Simulation summary

Task: estimate the r2SCAN result for Mg3(PO4)2 in P-1.
Answer: V/N 10.9 Å³ per atom
In experiments on Mg3(PO4)2 (P21/c), the volume is 12.24 Å³/atom (296 K, diffraction).

Task: estimate the r2SCAN result for Dy2Ho2Ir3 in I2_13.
Answer: V/N 21.9 Å³ per atom

Task: estimate the HSE06 result for Y3TaO7 in C2221.
Answer: V/N 13.3 Å³ per atom
When Y3TaO7 (C2221) is measured, the volume is 13.17 Å³/atom (diffraction).

Q: What does PBEsol give for Mg3Ti9O20 in Cm?
A: The V/N is 11.3 Å³ per atom.

Q: What does r2SCAN give for HfTaN3 in Pnma?
A: The V/N is 10.6 Å³ per atom.

Q: What does r2SCAN give for SrAg2 in Imma?
A: The V/N is 25.5 Å³ per atom.
Measurements on SrAg2 (Imma) find a volume of 25.57 Å³/atom (diffraction).

Task: estimate the r²SCAN+rVV10 result for BeInAlTe4 in I-4.
Answer: V/N 30.4 Å³ per atom

Task: estimate the LDA result for Hf2HgN in Cmcm.
Answer: V/N 15.5 Å³ per atom

Q: What does r2SCAN give for Zr2Ni3Al5 in Cmc2_1?
A: The V/N is 15.1 Å³ per atom.

Q: What does HSE06 give for Y2VO5 in Pnma?
A: The V/N is 13.2 Å³ per atom.

Task: estimate the r²SCAN+rVV10 result for Mn2Ni in Immm.
Answer: V/N 12.9 Å³ per atom

Q: What does r2SCAN give for K2Ba3Br8 in C2 (no spin)?
A: The V/N is 36.6 Å³ per atom.

Task: estimate the r²SCAN+U result for Ni7UO2(BO4)2(BO3)2 in Pnnm.
Answer: V/N 9.5 Å³ per atom
Experimentally, it has a volume of 9.52 Å³/atom (diffraction).

Task: estimate the r2SCAN result for SrMgGe in Pnma.
Answer: V/N 25.7 Å³ per atom

Task: estimate the r²SCAN+rVV10 result for Sc2HfS4 in Cmmm.
Answer: V/N 19.5 Å³ per atom

Task: estimate the r2SCAN result for Cu3As in Pmmn.
Answer: V/N 12.8 Å³ per atom
In experiments on Cu3As (P-3c1), the volume is 13.48 Å³/atom (diffraction).

Q: What does r2SCAN give for Au8Zn2Sb in C2/m?
A: The V/N is 17.9 Å³ per atom.

Task: estimate the r2SCAN result for TcIr3 in P6_3/mmc.
Answer: V/N 14.1 Å³ per atom

Q: What does r2SCAN give for Nb4AlC3 MAX phase (nonmagnetic calculation)?
A: The V/N is 13.0 Å³ per atom.

Task: estimate the r2SCAN result for Gd3BiTa12O36 in Cm.
Answer: V/N 12.7 Å³ per atom

Task: estimate the r2SCAN result for In2ZrSe3 in P2_1/m.
Answer: V/N 28.5 Å³ per atom

Q: What does r²SCAN+U give for Ba7La16Cu4Pt4SnO40 in P1?
A: The V/N is 15.6 Å³ per atom.

Task: estimate the r2SCAN result for TaBeB in P-6m2.
Answer: V/N 9.9 Å³ per atom

Q: What does HSE06+D3 give for Ag2HgSI2 in Cmc2_1?
A: The V/N is 29.9 Å³ per atom.
In the lab, it shows a volume of 30.60 Å³/atom (diffraction).